DFT results

According to DFT (LDA), ErPtCu4 [F-43m] has a net magnetic moment μ of 0.42 μB per atom.

According to PW91, Sr2MnFeO6 [P4/mmm] (+0.8% biaxial strain parallel to (100)) has a net magnetic moment μ of 0.70 μB per atom.

At the SCAN level, VPtSe4 [P2/m] (external pressure of 6 GPa) shows a net magnetic moment μ of 0.24 μB per atom.

At the DFT-PBEsol level, ZrReS4 [P-6m2] (remark: doubtful) shows a net magnetic moment μ of 0.00 μB per atom.

According to DFT-PBE, KNaCoF4 [Fmm2] has a net magnetic moment μ of 0.00 μB per atom.

According to DFT-PBEsol, MoV3O8 [C2/m] (-0.75% biaxial strain parallel to (001)) has a net magnetic moment μ of 0.29 μB per atom.

At the DFT-PBEsol level, Fe2CoPd [P4mm] shows a net magnetic moment μ of 1.88 μB per atom.

At the DFT-PBE level, Co11Pd3 [P3m1] (+2.4% biaxial strain parallel to (0001)) shows a net magnetic moment μ of 1.40 μB per atom.

According to DFT-PBE, PrAlO2S [P4/mmm] (on the lattice of PrTiO2S) has a net magnetic moment μ of 0.40 μB per atom.

Experiment gives unstrained MnCo2Ga (L21 full Heusler (Cu2MnAl type), Fm-3m) a saturation moment per atom of 1.012 μB (magnetometry). At the revPBE level, MnCo2Ga [Fm-3m] (with the lattice vectors of MnCo2Sb) shows a net magnetic moment μ of 1.07 μB per atom.

According to DFT (LDA), Sn2FeNbO6 [Pmm2] (uniaxially strained by +1.6% along [010]) has a net magnetic moment μ of 0.50 μB per atom.

At the optB88-vdW level, CuInBr4 [P3m1] shows a net magnetic moment μ of 0.00 μB per atom.